First-principles data

* half-Heusler CoSnTa [#216]: r²SCAN+rVV10 volume 17.1 Å3/atom
* Pt2U [#63]: r2SCAN volume 19.7 Å3/atom; vs experimental value: volume 18.61 Å³/atom (diffraction)
* K2AuAlAs2 [P42/m]: r2SCAN volume 28.3 Å3/atom
* BaSiF6 [F-43m]: PBE volume 16.5 Å3/atom; vs experimental value: BaSiF6 (R-3m): volume 13.08 Å³/atom (diffraction)
* Nb2SiTe4 [#14]: r²SCAN+rVV10 volume 26.1 Å3/atom
* Ba2Cl2NNa [#164]: r²SCAN+rVV10 volume 25.4 Å3/atom
* NaOs2P2 [#139]: r2SCAN volume 15.6 Å3/atom
* NbO4V [#30]: r²SCAN+rVV10 volume 10.8 Å3/atom
* lithium tungstate [#122], nonmagnetic calculation: PBE volume 13.1 Å3/atom; vs experimental value: Li2WO4 (C2/c): volume 10.36 Å³/atom (diffraction)
* BiClO2Sr [#63]: r²SCAN+rVV10 volume 19.6 Å3/atom
* Li3Mn2O12P3 [#33]: r²SCAN+U volume 11.2 Å3/atom
* Cd2Te3Tl2 [#115]: r2SCAN volume 35.1 Å3/atom
* GeMn5Te3 [#129]: r²SCAN+rVV10 volume 24.8 Å3/atom
* V4MoC4 [I4/m]: r2SCAN volume 10.0 Å3/atom
* H3KLa [#129]: PBE volume 16.8 Å3/atom
* BiHfS6Ta [#146]: r2SCAN volume 24.4 Å3/atom